Simulation summary

| Formula | Symmetry | Case | Functional | Remark | Theoretical bandgap energy [eV] | measured |
|---|---|---|---|---|---|---|
| Cu3AsS2Se2 | Fmm2 | +0.8% biaxial strain in the (100) plane | vdW-DF3-opt1 | - | 0.00 | - |
| Ca2AuCu4As3 | P-4m2 | -1.2% biaxial strain in the (001) plane | PBEsol | - | 0.00 | - |
| Mg8Ag6AlSn | I4/mmm | - | r2SCAN+SOC | - | 0.00 | - |
| PtCoCu2Al6 | P3m1 | - | GAM | - | 0.00 | - |
| Li2SnGeSe4 | Cm | on the lattice of Li2SnGeS4 | HSE06 | - | 1.40 | - |
| Hf3TiN2 | Amm2 | +1% biaxial strain in the (001) plane | OFR2 | - | 0.00 | - |
| C10H8Cl2AgI2N2 | P-1 | - | HSE06+D3(BJ) | doubtful: a missing or small moment may come from starting with too little spin, or none | 0.00 | - |
| NaTbO2 | R-3m | - | SCAN0 | - | 5.29 | - |
| Cd2Hg4S3Se3 | P3m1 | - | HSE06 | - | 0.37 | - |
| YLuTa2N4O2 | Fmm2 | on the lattice of LaLuTa2N4O2 | LC-ωPBE | - | 6.72 | - |
| Ag4Zn2TiGeS8 | C2 | - | LC-ωPBE | - | 7.40 | - |
| NbPt6Zn | Amm2 | - | r2SCAN | - | 0.00 | - |
| PdInF6 | P-1 | +2.4% uniaxial strain along [100] | AM05 | - | 0.00 | - |
| Pb2SeTe | Pmn2_1 | - | evGW0@PBEsol | - | 0.84 | PbSe0.5Te0.5 (alloy, Fm-3m): band gap 0.3 eV (300 K, optical gap) |
| Li2Au2SeS | C2/m | -0.5% biaxial strain in the (010) plane | PBE0 | - | 2.51 | - |
| CeAgAuGa2 | P4/nmm | - | r2SCAN | - | 0.00 | - |
| Y5AgSe8 | I-4 | +3.38% shear strain between [001] and [100] | HSE06 | - | 2.32 | - |
| SrCa3Ir2Ag2N2 | Pmna | - | LDA | - | 0.00 | - |
| Ca3SiO | Imma | - | evGW@r2SCAN | - | 0.96 | band gap 0.87 eV (powder, diffuse reflectance) |
| MnCr2SiSe6 | R3 | +2% biaxial strain in the (0001) plane | HSE06 | - | 0.79 | - |
| CaRh2Sn7 | I4/mmm | - | PBEsol+DMFT | - | 0.00 | - |
| CdSnSTe | P2_1/m | on the lattice of PbSnSTe | PBEsol | doubtful: the gap is so narrow that the bands may be crossed or inverted | 0.08 | - |
| Sc2GaAlN4 | I-4 | -3% uniaxial strain along [110] | HSE06 | - | 3.96 | - |
| CsZn4As3 | P4/mmm | - | HSE06 | - | 0.60 | - |